Computed values

| Crystal | Space group | System | Functional | Calculated direct band gap [eV] | experiment |
|---|---|---|---|---|---|
| magnesium oxide MgO | - | (110) slab, 22.3 Å film | HSE | 3.551 | bulk MgO (magnesia, Fm-3m): band gap = 7.8 eV |
| potassium sodium chloride K2NaCl3 | P-3m1 | (11-20) slab, 6.5 Å film | HSE06@PBE | 5.366 | - |
| 2H-SnS2 | - | free-standing 2D crystal, 3 layers | PBE+D3(BJ) | 1.721 | bulk SnS2 (CdI2 type (C6), P-3m1): smallest direct gap = 2.88 eV (direct transition, optical absorption) |
| rhombohedral Sb | R-3m | (0001) surface, 3.7 Å film | GGA-PBE | 0.988 | - |
| aluminum arsenide AlAs | - | (110) slab, 6.0 Å film | HSE | 1.158 | bulk AlAs (zincblende, F-43m): smallest direct gap = 3.14 eV (300 K, transmission) |
| zirconium oxide ZrO2 | P42/nmc | (100) slab, 16.3 Å film | HSE | 5.051 | ZrO2 (tetragonal, P42/nmc): smallest direct gap = 5.87 eV (film, nanostructure, 5 nm layers in Al2O3 nanolaminate, Al2O3 absorption subtracted, optical transmission and reflection) |
| (11-20)-oriented In3P2As surface | P3m1 | 6.3 Å film | HSE06@PBE | 1.443 | - |
| r-BN | R3m | sheet, 2 layers | rev-vdW-DF2 | 4.505 | BN (hexagonal (layered), P63/mmc): smallest direct gap = 6.42 eV (film, 300 K, photocurrent excitation spectroscopy) |